{"compound": "ZnMnF6", "space_group": "R-3", "method": "PBEsol", "volume [A^3/atom]": 11.9}
{"compound": "Pt₇Ni", "space_group": "No. 225", "system": "+2% biaxial strain in the (001) plane", "method": "PBEsol", "volume [A^3/atom]": 14.8}
{"compound": "MgY₂Rh₂", "space_group": "No. 71", "system": "at 1.5 GPa", "method": "r2SCAN", "volume [A^3/atom]": 20.5}
{"compound": "ZrOs", "space_group": "No. 166", "method": "LDA", "density of states within about 0.4 eV of the Fermi energy [states/eV per atom]": 0.244}
{"compound": "ScPd₂Zn₂", "space_group": "No. 164", "method": "PBEsol", "volume [A^3/atom]": 17.1}
{"compound": "Pt₃Pd₃Ag₃CdIn₂", "space_group": "No. 35", "method": "PET-OMat-S (machine-learned potential)", "lowest Γ-point phonon frequency excluding acoustic modes (imaginary reported as negative) [cm^-1]": 62.24}
{"compound": "scheelite-type BaWO4", "space_group": "I41/a", "system": "-2% biaxial strain in the (001) plane", "method": "r2SCAN", "theoretical band gap E_g [eV]": 5.29}
{"compound": "KLiSe", "space_group": "No. 129", "method": "PET-OMAD-S (machine-learned potential)", "single-crystal elastic constant C44 [GPa]": 13.68, "polycrystalline Poisson's ratio ν (Hill average)": 0.242, "longitudinal sound velocity v_l (polycrystalline) [km/s]": 3.938, "transverse elastic wave velocity in the polycrystal [km/s]": 2.298, "Debye temperature from elastic constants [K]": 263.9}
{"compound": "Pd₅Ag", "space_group": "No. 123", "method": "HISS", "volume [A^3/atom]": 15.4}
{"compound": "LiScRhP", "space_group": "No. 216", "method": "r2SCAN", "volume [A^3/atom]": 13.8}
{"compound": "HfTiMoNi", "space_group": "No. 216", "method": "PET-OMat-S (machine-learned potential)", "lowest Γ-point phonon frequency excluding acoustic modes (imaginary reported as negative) [cm^-1]": 166.4}
{"compound": "BaTl₂", "space_group": "No. 74", "method": "MN15-L", "density of states within about 0.2 eV of the Fermi energy [states/eV per atom]": 0.349}
{"compound": "L10 FePt", "space_group": "P4/mmm", "system": "+3% uniaxial strain along [100]", "method": "AM05", "net magnetization [μ_B/atom]": 1.65, "observed": "unstrained FePt (P4/mmm): net moment 1.7 μB/atom"}
{"compound": "BaAgIn₂", "space_group": "No. 160", "method": "r²SCAN+SOC", "enthalpy of formation [eV per atom]": -0.41}
{"compound": "CaLiP", "space_group": "No. 194", "method": "rev-vdW-DF2", "incompressibility [GPa]": 53}
{"compound": "MnLi5", "space_group": "Cmmm", "system": "on the lattice of MnPt5", "method": "PBEsol+DMFT", "max. long-lived d moment (PM state) [Bohr magnetons]": 3.765, "max. instantaneous d moment [Bohr magnetons]": 3.817}